Calculated properties

According to PET-OMat-S (machine-learned potential), the (112̄0) surface of InGaNAs (space group R3m) (3.6 Å film) has a specific surface energy of -0.01 J/m2.
According to GGA-PBE, the (010) surface of HfVO₄ (space group Cmmm) (10.0 Å film) (remark: doubtful) has a net spin moment of 0.17 Bohr magnetons per atom.
According to revPBE+D3, BiSbSeTe₂ (space group R3m) (remark: doubtful: the gap is so narrow that the bands may be inverted) has a direction-averaged hole mass mh (harmonic mean) of 0.067 m₀.
According to revPBE+SOC, Nb2AsP (space group Imm2) has a calculated band gap Eg of 0.00 eV.
According to r2SCAN meta-GGA, a neutral W-site vacancy in K₂WO₄ (space group C2/m) (28-atom cell, from the pure elements) (remark: doubtful) has a defect formation energy of 16.74 eV.
According to TPSS, Al₄In₂WO₁₂ (space group P1) (remark: doubtful: it includes the strain energy of another functional's geometry) has an E_form of -2.39 eV/atom.
At the PBE+D3(BJ) level, the (110) surface of GaAlN₂ (space group P4/mmm) (4.1 Å film) shows an ionization energy of 4.42 eV.
Experimentally, MgZn2O3 (alloy, P63mc) has a band gap of 3.99 eV (film, optical transmission). According to PBE+D3(BJ), a neutral Mg-on-Zn antisite in MgZn2O3 (space group Immm) (30-atom cell) has a calculated maximum bandgap in the neighbourhood of the Fermi energy of 1.945 eV and a calculated energy of the lowest unoccupied state relative to the highest occupied state of 1.945 eV.
At the GFN1-xTB (tight binding) level, InGa₃AlBP₆ (space group P1) shows a bulk modulus K of 79 GPa.
At the GGA-PBEsol level, YNi₂Pt₃ (space group Cmmm) shows a density of 13.84 g/cm³, a mean nearest-neighbor separation of 2.587 angstrom, an a-axis length of 4.940 angstrom, a b of 9.067 angstrom, a length of lattice vector c of 4.240 angstrom and an avg. distance from Ni to its 6 NNs of 2.516 angstrom.
At the PET-MAD-S 1.6+D3(BJ) (machine-learned potential) level, a substitutional Cl impurity at the S site in a sheet of WS₂ (under -2% of biaxial strain in its plane, 1 in 24) shows a substitution energy of 0.52 eV.
At the r2SCAN meta-GGA level, a neutral Zr-site vacancy in ZrNi₄Zn (space group F4̄3m) (24-atom cell, from the pure elements) (remark: doubtful: it includes the strain energy of another functional's geometry) shows a defect formation energy of 3.95 eV.